According to DFT-PBEsol, Si₃C₂Ge (space group Imm2) has an a of 3.202 angstrom, a lattice constant b of 10.13 angstrom, a lattice parameter c of 4.818 angstrom, a volumetric mass density of 3.843 g/cm^3 and an average distance from each atom to its closest neighbor of 1.984 angstrom.
At the MACE-MPA-0 (machine-learned potential) level, RhAgCd₄ (space group I4/mmm) (remark: without LO-TO splitting) shows a highest optical phonon frequency at Γ of 184 cm-1.
At the CHGNet 0.3.0 (machine-learned potential) level, NaCuSe (space group P4/nmm) (+2% uniaxial strain along [110]) shows an E_strain of 0.713 meV atom⁻¹ and a longitudinal stress in uniaxial tension (+) or compression (−) of 0.568 GPa.
According to DFT-PBE, HfSi₄Ge₅ (space group I4̄m2) has an atomic volume of 23.3 A^3/atom.
According to DFT-PBEsol, Ge₂SSe (space group R3̄m) has a ΔHf of -0.25 eV/atom.
According to DFT-PBE, a 2D sheet of lead selenide (on the lattice of SnSe) has an electron affinity of 3.14 eV.
According to Tersoff (force field), SiO2 (space group Imma) has a lowest zone-center optical phonon frequency (negative if imaginary) of -194.6 cm-1.
At the optB88-vdW level, lithium gallium telluride (space group R3m) shows an atomic volume of 30.1 A^3/atom.
At the r2SCAN+D3(BJ) level, alpha-SnO (space group P4/nmm) (-1% biaxial strain in the (001) plane) shows a strain along the (001) plane normal of 0.642 %.
In experiments on unstrained VPt3 (I4/mmm), a = 3.861, c = 7.824 Å (diffraction). According to DFT-PBEsol, D022 VPt3 (space group I4/mmm) (-1% uniaxial strain along [110]) has an a of 3.824 angstrom, a lattice parameter c of 7.867 angstrom, a volumetric mass density of 18.37 g/cm^3, an average distance from each atom to its closest neighbor of 2.690 angstrom, a minimum first-shell coordination distance d_min of V of 2.690 angstrom and a largest V–ligand distance in the first coordination shell of 2.743 angstrom.
At the LAK level, PbGe (space group F4̄3m) shows a computed band-gap energy of 0.00 eV.
In the lab, GaP0.5As0.5 (alloy, F-43m) shows a smallest direct gap of 2.04 eV (polycrystal, 1e+17 carriers per cm³, 300 K, electroreflectance). At the DFT-PBE level, CuAu-ordered Ga₂AsP (space group P4̄m2) (+2% biaxial strain in the (001) plane) shows a computed smallest valence-to-conduction band gap at the same k-point of 0.540 eV.